DFT results

FMnO$_{4}$S (space group C2/c); r2SCAN+U; magnetization M: 0.6 μB per atom
Cs2O (space group P42/mnm); HSE06; theoretical smallest direct gap: 1.57 eV [experiment: Cs2O (R-3m): smallest direct gap 2.2 eV (powder, 4.2 K, optical absorption)]
F$_{3}$InTa (space group R$\bar{3}$); r²SCAN; theoretical energy gap: 0.0 eV
NiRuW (space group P2$_{1}$/m); r²SCAN (remark: the magnetic order is undecided); largest atom-resolved magnetic moment: 0.37 μ_B; magnetic polarization J: 0.08 T; magnitude of the spin polarisation of the Fermi-level density of states: 1 %; energy advantage of parallel spin alignment over the best alternative arrangement: 0.0 meV per magnetic atom